DFT results

Mg6La4CdAg (Fmm2) by r2SCAN+SOC => average volume per atom 27.5 A^3/atom
NaIrS2 (P3m1, No. 156) by PET-OMat-S (machine-learned potential) => average volume per atom 19.9 A^3/atom
BCl3 (P63/m, No. 176), external pressure of 1 GPa by r2SCAN+D3(BJ)-ATM => average volume per atom 23.2 A^3/atom [experimental value: BCl3 (P63/m) at ambient pressure: volume 26.21 Å³/atom (diffraction)]
Ga4PAs3 (P-4m2) by GGA-PBEsol => average volume per atom 22.0 A^3/atom
ordered Sn0.25Si0.75 (Pmmn, No. 59), -3% uniaxial strain parallel to [010] by GFN1-xTB (tight binding) => average volume per atom 23.9 A^3/atom
SbInSe2 (Cm, No. 8) by BEEF-vdW => average volume per atom 30.4 A^3/atom
rocksalt PbS, +0.5% uniaxial strain parallel to [110] by LDA => average volume per atom 25.1 A^3/atom [experimental value: unstrained PbS (Fm-3m): volume 25.86 Å³/atom (120 K, diffraction)]
CaLaAu2 (Fm-3m, No. 225) by r2SCAN+rVV10 => average volume per atom 24.9 A^3/atom
Lu3ScB8 (P6/mmm, No. 191), (11-20)-plane biaxial strain: +1% by OFR2 => average volume per atom 11.0 A^3/atom
VPbO2 (R-3m) by SevenNet-l3i5 (machine-learned potential) => average volume per atom 15.5 A^3/atom
WRuCu2 (I-4m2, No. 119) by HSE12s => average volume per atom 13.0 A^3/atom
TaV2SiC4 (P3m1, No. 156), (10-10)-plane biaxial strain: +1% by HISS => average volume per atom 11.6 A^3/atom
LaScIn2O6 (R-3), +1.6% uniaxial strain along [11-20] by GGA-PBEsol => average volume per atom 15.0 A^3/atom
TaTiSi (Cmcm, No. 63) by r2SCAN+rVV10 => average volume per atom 15.7 A^3/atom
Nb6CN5 (R32) by r²SCAN => average volume per atom 10.9 A^3/atom
KRhSe2 (R-3m, No. 166) by TM => average volume per atom 22.5 A^3/atom